PET-OMAD-S (machine-learned potential) gives rock-salt LiCl (at p = 2.5 GPa) a modulus of rigidity (Hill average) of 26.22 GPa, a VRH Young's modulus of 65.32 GPa, a second-order elastic constant C11 of 80.77 GPa, a second-order elastic constant C12 of 23.82 GPa, a second-order elastic constant C44 of 24.82 GPa and a Poisson's ratio (Hill) of 0.246. In the lab, LiCl (Fm-3m) at ambient pressure shows a C12 of 23.1 GPa (single crystal, 300 K), a C44 of 24.95 GPa (single crystal, 295 K) and a Poisson's ratio of 0.245 (298 K). In the lab, LiCl (NaCl structure, Fm-3m) at ambient pressure shows a Young's modulus of 47.97 GPa (polycrystal, 298 K, Voigt-Reuss-Hill average of single-crystal constants, from single-crystal elastic constants). In the lab, LiCl (NaCl type, Fm-3m) at ambient pressure shows a C11 of 48.99 GPa (single crystal, 299 K, adiabatic). In the lab, LiCl (rock salt, Fm-3m) at ambient pressure shows a shear modulus of 19.23 GPa (295 K, Hill average of measured single-crystal constants, ultrasonic pulse).

PET-MAD-S 1.6 (machine-learned potential) gives TiWN [#129] a modulus of rigidity (Hill average) of 101.1 GPa, a VRH Young's modulus of 262.6 GPa, a second-order elastic constant C11 of 378.7 GPa, a second-order elastic constant C12 of 238.8 GPa, a second-order elastic constant C13 of 148.1 GPa and a second-order elastic constant C33 of 237.5 GPa.

CHGNet 0.3.0 (machine-learned potential) predicts that MoSi2-type AlAu2 (remark: doubtful: it relaxed to a cell whose proportions differ from the given one's by over 8%) has a modulus of rigidity (Hill average) of 4.63 GPa, a VRH Young's modulus of 13.69 GPa, a second-order elastic constant C11 of 100.7 GPa, a second-order elastic constant C12 of 100.4 GPa, a second-order elastic constant C13 of 118.1 GPa and a second-order elastic constant C33 of 207.5 GPa.

PET-OMAD-S (machine-learned potential) predicts that Hf2TaC3 [#164] has a modulus of rigidity (Hill average) of 173.5 GPa, a VRH Young's modulus of 424.3 GPa, a second-order elastic constant C11 of 476.1 GPa, a second-order elastic constant C12 of 128.6 GPa, a second-order elastic constant C13 of 162.0 GPa and a second-order elastic constant C33 of 439.2 GPa.

MACE-MPA-0 (machine-learned potential) predicts that MgSnP [#129] has a modulus of rigidity (Hill average) of 23.49 GPa, a VRH Young's modulus of 62.02 GPa, a second-order elastic constant C11 of 98.51 GPa, a second-order elastic constant C12 of 50.60 GPa, a second-order elastic constant C13 of 33.81 GPa and a second-order elastic constant C33 of 87.24 GPa.

DFT-PBEsol gives fcc Pd a modulus of rigidity (Hill average) of 51.29 GPa, a VRH Young's modulus of 142.1 GPa, a second-order elastic constant C11 of 243.3 GPa, a second-order elastic constant C12 of 186.1 GPa, a second-order elastic constant C44 of 75.82 GPa and a Poisson's ratio (Hill) of 0.385. Measurements on it find a shear modulus of 43 GPa (polycrystal, 298 K, coarse-grained, ultrasonic), a Young's modulus of 113 GPa (polycrystal, 291 K, cast, static or longitudinal vibrations), a C11 of 227 GPa (single crystal), a C12 of 173 GPa (single crystal, 298 K), a C44 of 71.7 GPa (at room temperature, on a single crystal) and a Poisson's ratio of 0.39 (fcc).

DFT-PBEsol predicts that Mg3BiSb [#12] has a modulus of rigidity (Hill average) of 17.60 GPa, a VRH Young's modulus of 46.38 GPa, an ω_max(Γ) of the simulation cell of 279.9 cm-1, an alloy formation enthalpy from the P-3m1 parent compounds Mg3Sb2 and Mg3Bi2 of 2.966 meV atom⁻¹, a Poisson's ratio (Hill) of 0.318 and a longitudinal sound speed in the polycrystalline material of 3.622 km/s.

PET-OMAD-S (machine-learned potential) gives wurtzite AlN [#186] a modulus of rigidity (Hill average) of 117.0 GPa, a VRH Young's modulus of 292.0 GPa, a second-order elastic constant C11 of 369.8 GPa, a second-order elastic constant C12 of 130.8 GPa, a second-order elastic constant C13 of 93.86 GPa and a second-order elastic constant C33 of 362.1 GPa. Measurements on it find a shear modulus of 130 GPa, a Young's modulus of 330 GPa (substrate ceramic), a C11 of 402.5 GPa (wurtzite), a C12 of 149 GPa, a C13 of 99 GPa (wurtzite, 298 K) and a C33 of 395 GPa (hexagonal, single crystal, 298 K).